{"compound": "CuAlGe2O6", "space_group": "R3", "system": "pressurized to 8 GPa", "method": "PET-OMat-S (machine-learned potential)", "remark": "without LO-TO splitting", "top optical phonon [cm⁻¹]": 713}
{"compound": "InPS3Se", "space_group": "P1", "system": "-1.5% strain applied along the [001] axis", "method": "N12", "energy relative to the unstrained cell [meV/atom]": 0.805, "uniaxial stress, positive in tension [GPa]": -0.537}
{"compound": "wurtzite CdTe", "space_group": "P63mc", "system": "-1% uniaxial strain along [0001]", "method": "sX-LDA", "calculated smallest direct gap [eV]": 1.399, "energy relative to the unstrained cell [meV/atom]": 0.715, "uniaxial stress, positive in tension [GPa]": -0.566, "expt.": "CdTe (P63mc): band gap = 1.47 eV (film, UV-Vis absorption)"}
{"compound": "PoSe2", "space_group": "C2/m", "method": "HSE06+D3", "remark": "doubtful: the cell's symmetry or starting geometry may have kept it from a lower structure", "mean distance to the nearest neighbour [Å]": 2.551, "mean distance from the Po site to its 2 nearest neighbours [Å]": 2.883}
{"compound": "VMo", "space_group": "P4/nmm", "system": "(2,2) superlattice", "method": "HISS", "volume [Å³ per atom]": 14.0}
{"compound": "Nb4Pt", "space_group": "C2/m", "method": "HSE06", "lowest optical phonon at the zone centre (negative if imaginary) [cm⁻¹]": 80.22}
{"compound": "B4PAsSb2", "space_group": "I-42m", "system": "biaxially strained by +3% in the (001) plane", "method": "PBEsol", "volume [Å³ per atom]": 15.7}
{"compound": "normal spinel magnesium aluminate", "system": "-4.5% uniaxial deformation along [111], cell otherwise fixed", "method": "PET-OMat-S (machine-learned potential)", "energy relative to the unstrained cell [meV/atom]": 23.82, "uniaxial stress, positive in tension [GPa]": -17.98}